We ran vdW-DF3-opt2 on KSnAs in P6$_3$mc, #186 and found that its density ρ is 4.12 g/cm^3 and its signed distance to the hull of all other phases (positive above) is -59 meV per atom.
When KMnCrTe2 in I-4m2 is calculated with r²SCAN+rVV10, the largest atom-resolved magnetic moment is 4.13 Bohr magnetons, the saturation magnetisation μ_0M_s is 0.00 T and the energy by which FM order is favored over the best competing order is -459 meV per magnetic atom.
We ran r²SCAN on EuMgPb in Pnma, #62 and found that its density ρ is 7.29 g/cm^3, its signed distance to the hull of all other phases (positive above) is -121 meV per atom, its E$_{coh}$ per atom is 2.83 eV atom⁻¹ and its Fermi-level density of states is 0.28 per eV per atom.
We ran HSE on thallium gallium telluride (TlGaTe$_2$) in I4/mcm, #140 and found that its calculated minimum vertical gap between the valence and conduction bands is 0.90 eV.
We ran HSE on B1 aluminum nitride and found that its average volume per atom is 8 Å³ per atom. When AlN (P63mc) is measured, the volume is 10.43 Å³/atom (diffraction).
When BaB$_2$Se$_6$ in Cmce, #64 is calculated with DD-RSH-CAM with spin-orbit coupling, the calculated VBM–CBM gap is 3.2 eV.
When KLi2P in Pmmn is calculated with GGA-PBE, the density ρ is 1.59 g/cm^3, the signed distance to the hull of all other phases (positive above) is -8 meV per atom and the E$_{coh}$ per atom is 2.46 eV atom⁻¹.
We ran HSE on LuAgF$_4$ in P$\bar{6}$, #174 and found that its calculated minimum vertical gap between the valence and conduction bands is 4.56 eV.
We ran diffusion Monte Carlo on cohesion (with LDA's fixed nodes, against r²SCAN+rVV10) on scandium(III) selenide (Sc$_2$Se$_3$) in Fddd, #70 and found that its ΔE$_{coh}$ (DMC − DFT) is -0.32 eV atom⁻¹.
When NaCl-type cuprous chloride is calculated with r²SCAN+rVV10, the formation energy from the elements is -0.5 eV atom⁻¹. Measurements on CuCl (F-43m) find a formation enthalpy of -0.705 eV/atom (298 K).
When ordered K$_{1.25}$Na$_{0.75}$O in Amm2, #38 is calculated with HSE, the calculated minimum vertical gap between the valence and conduction bands is 3.06 eV and the density ρ is 2.40 g/cm^3.
We ran the learned potential PET-MAD on radium azide (Ra(N$_3$)$_2$) in C2/c, #15 and found that its E(lowest other structure found) − E(crystal) from an ML potential at its own optimized geometries is -125 meV per atom.
We ran HSE on AgTa(BO$_3$)$_2$ in R$\bar{3}$, #148 and found that its total magnetic moment per atom is 0.0 μB/atom.
When Nb$_5$VN$_{10}$ in Cm, #8 is calculated with r²SCAN, the density ρ is 5.43 g/cm^3, the signed distance to the hull of all other phases (positive above) is 62 meV per atom and the E$_{coh}$ per atom is 6.30 eV atom⁻¹.
When ThAu2In in Fm-3m is calculated with r²SCAN, the average volume per atom is 23 Å³ per atom. In experiments on ThAu2In (Fm-3m), the volume is 22.09 Å³/atom (diffraction).
We ran r²SCAN on Li$_2$BaTiO$_4$ in Ama2, #40 and found that its formation energy from the elements is -2.9 eV atom⁻¹.
We ran r²SCAN on Cr3ZrS6 in C2/m and found that its formation energy from the elements is -1.2 eV atom⁻¹.
We ran r²SCAN+rVV10 on K$_2$CaCrCl$_6$ in P$\bar{1}$, #2 and found that its total magnetic moment per atom is 0.0 μB/atom.
When K3W2Cl9 in R32 is calculated with r²SCAN, the formation energy from the elements is -1.5 eV atom⁻¹. As measured, K3W2Cl9 (P63/m) has a formation enthalpy of -2355 kJ/mol (298 K, combustion and solution calorimetry).
When TiFeAs in F-43m is calculated with r²SCAN, the formation energy from the elements is -0.5 eV atom⁻¹.
When NiAs-type lanthanum monoiodide is calculated with derived from r²SCAN and from the RPA on formation and cohesion (on PBEsol's orbitals), the random-phase approximation energy of formation relative to the DFT value is 0.05 eV atom⁻¹.
When TaCo$_2$IrH in P4/mmm, #123 is calculated with r²SCAN, the largest atom-resolved magnetic moment is 0.66 Bohr magnetons, the saturation magnetisation μ_0M_s is 0.20 T, the magnitude of the spin polarisation P at the Fermi energy is 62 % and the energy by which FM order is favored over the best competing order is 36 meV per magnetic atom.
When CeIr$_3$ in R$\bar{3}$m, #166 is calculated with GGA-PBE, the density ρ is 16.45 g/cm^3, the signed distance to the hull of all other phases (positive above) is -14 meV per atom, the E$_{coh}$ per atom is 7.20 eV atom⁻¹ and the Fermi-level density of states is 0.92 per eV per atom.
We ran GGA-PBE on La$_2$Fe$_{13}$Si$_4$ in C2/m, #12 and found that its largest atom-resolved magnetic moment is 2.31 Bohr magnetons, its saturation magnetisation μ_0M_s is 1.15 T, its magnitude of the spin polarisation P at the Fermi energy is 25 % and its energy by which FM order is favored over the best competing order is 56 meV per magnetic atom.
We ran r²SCAN on Li2GeWO6 in R3 and found that its shear modulus of elasticity is 47 GPa and its E is 122 GPa.
When CsAu3S2 in R-3m is calculated with HSEsol, the calculated VBM–CBM gap is 2.5 eV.
We ran an optimally tuned hybrid with spin-orbit coupling on Ba$_2$ThP$_2$S in P$\bar{3}$m1, #164 and found that its calculated VBM–CBM gap is 1.3 eV.
We ran r²SCAN on Rb$_3$NbO$_2$(O$_2$)$_2$ in P1, #1 and found that its formation energy from the elements is -1.9 eV atom⁻¹.
When zeta-Ta4C3 in R-3m is calculated with r²SCAN, the shear modulus of elasticity is 189 GPa and the E is 470 GPa.
When Li$_5$BiS$_4$ in R$\bar{3}$m, #166 is calculated with r²SCAN+D4, the calculated VBM–CBM gap is 1.8 eV.
When the barium gold nitride Ba2AuN in P6_3/mmc is calculated with r²SCAN+rVV10, the bulk modulus B is 43 GPa.
When Ba$_2$CrTcO$_6$ in R$\bar{3}$m, #166 is calculated with r²SCAN+U, the largest atom-resolved magnetic moment is 2.28 Bohr magnetons, the saturation magnetisation μ_0M_s is 0.09 T, the magnitude of the spin polarisation P at the Fermi energy is 100 % and the energy by which FM order is favored over the best competing order is -156 meV per magnetic atom.